Simulation summary

half-Heusler NiHfSi was studied in PBEsol (remark: doubtful), where its average high-frequency dielectric constant equals 19.63 and its mean long-wavelength refractive index equals 4.430. Within PBEsol, tetragonal HfZnLi2S4 [P-42m] is found to have an average high-frequency dielectric constant of 4.944, a mean long-wavelength refractive index of 2.224 and an optical anisotropy Δn (n_e − n_o) of -0.183. Within PBEsol, rhombohedral BiCd2SbO6 [R3] is found to have an average high-frequency dielectric constant of 5.675 and a mean long-wavelength refractive index of 2.382. Within r²SCAN, cubic Sr4Po3S [Pm-3m] is found to have an average high-frequency dielectric constant of 5.641, a mean long-wavelength refractive index of 2.375 and an optical anisotropy Δn (n_e − n_o) of 0.000. cubic Cd4Se3S [P-43m] was studied in PBEsol (remark: doubtful), where its average high-frequency dielectric constant equals 8.898 and its mean long-wavelength refractive index equals 2.983. As measured, CdSe0.75S0.25 (alloy, P63mc) has a refractive index of 2.38 (film, transmission). Within PBEsol, orthorhombic CdZnCa4N4 [Cmmm] (remark: doubtful) is found to have an average high-frequency dielectric constant of 6.986 and a mean long-wavelength refractive index of 2.643. Within PBEsol, orthorhombic SrO3 [Aea2] is found to have an average high-frequency dielectric constant of 3.119 and a mean long-wavelength refractive index of 1.766. trigonal Na2TeF6 [P312] was studied in PBEsol, where its average high-frequency dielectric constant equals 2.277, its mean long-wavelength refractive index equals 1.509 and its optical anisotropy Δn (n_e − n_o) equals -0.037. Sr6ZrO8 [Fm-3m] was studied in PBEsol, where its average high-frequency dielectric constant equals 3.698, its mean long-wavelength refractive index equals 1.923 and its optical anisotropy Δn (n_e − n_o) equals 0.000. trigonal AlGeO3 [P-31m] was studied in PBEsol, where its average high-frequency dielectric constant equals 3.559, its mean long-wavelength refractive index equals 1.887 and its optical anisotropy Δn (n_e − n_o) equals 0.102. Within PBEsol, K2MgSnTe4 [I-42m] (remark: doubtful) is found to have an average high-frequency dielectric constant of 7.647 and a mean long-wavelength refractive index of 2.765. Fr3Y2LuS6 [C2/m] was studied in PBEsol, where its average high-frequency dielectric constant equals 5.506 and its mean long-wavelength refractive index equals 2.346.